Simulation summary

| formula | space group | system | theory | remark | computed band gap [eV] | experimental value |
|---|---|---|---|---|---|---|
| IrRhZn4Si2 | P-6m2, hexagonal | - | HSEsol | - | 0.00 | - |
| SnTiGe2Te2 | P4mm | - | hybrid DFT (HSE06) | - | 0.00 | - |
| InZn4Al2 | C2/m, monoclinic | - | DFT (r2SCAN) | - | 0.00 | - |
| TiNiGa | I4mm, tetragonal | - | DFT (PBEsol) | - | 0.00 | - |
| 1T-tin(IV) selenide | P-3m1, trigonal | +2.25% uniaxial strain parallel to [1-100] | QSGW | - | 1.41 | unstrained SnSe2 (P-3m1): band gap = 1.02 eV |
| Ti4SbN2S | P-6m2, hexagonal | lattice fixed to that of Ti4AsN2S | HSE12s | - | 0.00 | - |
| HfPtS3Te | P3m1, trigonal | - | r²SCAN+D3(BJ) | - | 0.43 | - |
| MoSbF6 | R-3, rhombohedral | - | TM | - | 1.79 | - |
| Hf3PtCu2 | P4/mmm, tetragonal | - | hybrid DFT (HSE06) | - | 0.00 | - |
| Lu2CrO6 | I-42m | +1.5% shear strain between [110] and [001] | hybrid DFT (HSE06) | - | 3.55 | - |
| SnGe5Se5Te | P3m1 | at 1.5 GPa | BEEF-vdW | - | 0.53 | - |
| zinc hexafluorozirconate | R-3, rhombohedral | - | TASK | - | 7.32 | - |
| K2YO6Br | Fm-3m, cubic | - | DD-r²SCANH+SOC | - | 3.81 | - |
| RbNaMg2As2 | P4mm | - | r²SCAN+D4 | - | 1.34 | - |
| BaSrPd2Ga2 | P-3m1 | - | DFT (r2SCAN) | - | 0.00 | - |
| B1 zirconium mononitride | - | -1.5% uniaxial strain parallel to [111] | vdW-DF3-opt1 | - | 0.00 | unstrained ZrN (NaCl type, Fm-3m): band gap = 0 eV (a metal, no gap) |
| Sc3CuO6 | P-1 | -1.5% biaxial strain in the (010) plane | DFT-LDA | - | 0.75 | - |
| Sc2HfN2 | R-3m, rhombohedral | - | r²SCAN+rVV10+SOC | - | 0.00 | - |
| VMoTaO6 | P42nm | - | hybrid DFT (HSE06) | not the ground state; doubtful | 0.98 | - |
| PdSiTe | F-43m, cubic | lattice fixed to that of PdGeTe | PBEsol+SOC | - | 0.00 | - |
| stannite copper cadmium germanium selenide | I-42m, tetragonal | uniaxially strained by +1.6% along [100], zero transverse strain | hybrid DFT (HSE06) | - | 0.81 | unstrained Cu2CdGeSe4 (I-42m): band gap = 1.29 eV (300 K) |
| CoMn3B2 | Fmm2, orthorhombic | lattice fixed to that of PdMn3B2 | r²SCAN+rVV10 | - | 0.00 | - |
| Pd7Zn | Fm-3m, cubic | lattice fixed to that of Au7Zn | DFT-LDA | - | 0.00 | - |
| AuGaS2 | R-3m, rhombohedral | lattice fixed to that of AuAlS2 | hybrid DFT (HSE06) | - | 1.45 | - |
| RbPCl3F | P1, triclinic | - | hybrid DFT (HSE06) | - | 4.98 | - |
| MgHfN2 | R-3m, rhombohedral | -1.5% uniaxial strain parallel to [0001] | DD-PBE0 | - | 2.07 | - |
| Zr4PdPt | P4/mmm, tetragonal | - | r²SCAN+SOC | - | 0.00 | - |
| Si2N2O | Cmc21 | - | OFR2 | - | 4.99 | - |
| Ir5Pt3 | P4/mmm, tetragonal | - | vdW-DF3-opt2 | - | 0.00 | - |
| SrAuSb | F-43m, cubic | - | hybrid DFT (HSE06) | - | 0.00 | - |
| Cu4AgIn | Cmmm, orthorhombic | - | HISS+SOC | - | 0.00 | - |
| Fr4Na4TeSe3 | I4mm, tetragonal | - | r²SCAN+D4 | - | 2.19 | - |